## TiCoAl [Cmcm], neutral vacant Al site, 36-atom cell, μi = μi(pure element)
r²SCAN results
E_f: 3.18 eV

## Ga3AlSeTe5 [Cm], S substitutional on Se, 1 out of 5
r²SCAN results
lattice constant a: 13.79 Å
lattice parameter b: 4.167 Å
cell parameter along the c axis: 12.13 Å
⟨dNN⟩ (dopant site, 2-fold coordination): 2.237 Å
atomic volume change ΔΩ/Ω0: -0.270 %

## InAl7N8 [Cm]
r²SCAN results
lattice constant a: 10.18 Å
lattice parameter b: 6.314 Å
cell parameter along the c axis: 7.466 Å

## AgCu3Ni2Sn2 (11-20) [R-3m], 6.4 Å slab
r²SCAN results
work function: 4.61 eV

## CoPdNi2 [R3m]
PET-OMat-S (machine-learned potential) results
min. optical phonon freq. at Γ (imag. as negative): 77.56 cm⁻¹

## CdHgZn2S3Se [Cm]
MACE-MPA-0 (machine-learned potential) results
K0: 55 GPa

## Cs2RbAg3As2 [R-3m]
OFR2 results
directional harmonic mean hole mass ⟨1/mh*⟩⁻¹: 1.046 m_e
formation energy referenced to the R-3m phases of Cs3Ag3As2 and Rb3Ag3As2: 22.30 meV per atom

## Hf2CoSn (010) [P21/m], 7.2 Å slab
r²SCAN results
surface energy γ: 1.75 J/m^2

## ZrPtSe4 [C2/m], sheet, 2 layers
HSEsol results
EA: 4.62 eV

## YIrAl4Si2 [P4/mmm], Pd substitutional on Ir, 1 out of 4
MS-PBEl results
DOS within ~0.4 eV of EF: 0.307 states/eV per atom

## MoCuAl2 [Cmmm]
r²SCAN results
DOS within ~0.4 eV of EF: 0.366 states/eV per atom

## LiVSe2 [R3m], (11-20) surface, 10.1 Å film
HSE06 results
computed minimum vertical band gap: 1.233 eV

## LuScTaNbO8 [P2]
r²SCAN results
avg. distance from Ta to its 6 NNs: 2.007 Å
avg. distance from Nb to its 6 NNs: 2.015 Å

## Ni4AgAl5 (110) [P4/mmm], 6.1 Å slab
r²SCAN results
computed E_gap: 0.00 eV

## Sn4GeTe5 [I4]
PBEsol results
K0: 44 GPa
experiment: Sn0.8Ge0.2Te (alloy, Fm-3m): bulk modulus = 36.89 GPa (diamond-anvil synchrotron X-ray diffraction at room temperature)

## Al4CO4 [Cmc21], Co substituting for Al (site 3 of 3), 1 in 16
PBEsol results
total magnetization of the cell: 4 μB
highest spin moment of any atom: 2.583 μB

## Zr5P2Se4 [C2/m], Hf substitutional on Zr (site 1 of 3), 1 out of 15
rev-vdW-DF2 results
DOS within ~0.4 eV of EF: 0.344 states/eV per atom

## YZrAs (100) [P4/nmm], 8.1 Å slab
PBEsol results
surface energy γ: 1.56 J/m^2

## Fe4NiGa2 [C2/m]
SOGGA11 results
net magnetic moment μ: 1.15 μ_B/atom

## powellite (CaMoO4), Ti substitutional on Ca, 1 out of 4
PBEsol results
remark: doubtful: it relaxed to a cell whose proportions differ from the given one's by over 8%
total magnetization of the cell: 1.764 μB
highest spin moment of any atom: 0.772 μB

## Ga2AlAsTe3 [Cm]
r²SCAN results
lattice constant a: 13.76 Å
lattice parameter b: 4.127 Å
cell parameter along the c axis: 7.215 Å
crystal density: 5.119 g cm⁻³
average distance from each atom to its closest neighbor: 2.542 Å
β (conventional cell): 98.88 degrees

## In6NAs5 [Cm], Sn substituting for As (site 2 of 3), 1 in 15
PBEsol results
computed highest occupied to lowest unoccupied eigenvalue gap: 0.000 eV

## CrPd3 [Fmmm], neutral O at an interstitial site, supercell size: 32 atoms
r²SCAN results
maximum change in position of a host atom: 0.258 Å

## Pd2Te3 [R-3], neutral N at an interstitial site, supercell size: 40 atoms
r²SCAN results
maximum change in position of a host atom: 0.337 Å

## HfMnIrRh (110) [F-43m], 6.6 Å slab
HISS results
net magnetic moment μ: 1.21 μ_B/atom

## Sr2Ca6Ir [Fm-3m], Pt substitutional on Ir, 1 out of 4
r²SCAN results
ΔE_sub: -1.18 eV

## SrSc2Te4 [P21/m], neutral vacant Sr site, supercell size: 28 atoms
r²SCAN results
mean outward relaxation of the nearest neighbours around the defect: -0.211 Å
maximum change in position of a host atom: 0.780 Å

## Cs4In2S5 [P-1], K substitutional on Cs (4-fold site), 1 out of 16
r²SCAN results
computed largest energy gap near the Fermi level: 2.691 eV
computed highest occupied to lowest unoccupied eigenvalue gap: 2.691 eV

## CaYPt2 (110) [P4/mmm], 9.8 Å slab
MS-PBEl results
remark: doubtful: it includes the strain energy of another functional's geometry
surface energy γ: 0.95 J/m^2

## Sr2Au3Al6 (10-10) [P-62m], 20.6 Å slab
PET-OMAD-S (machine-learned potential) results
surface energy γ: 0.96 J/m^2

## Cr2Pd2C [R-3m]
r2SCAN+rVV10 results
DOS within ~0.2 eV of EF: 1.067 states/eV per atom

## SrSiO3 [Pna21], (010) surface, 22.5 Å film
HSE06 results
ionization potential (IP): 6.52 eV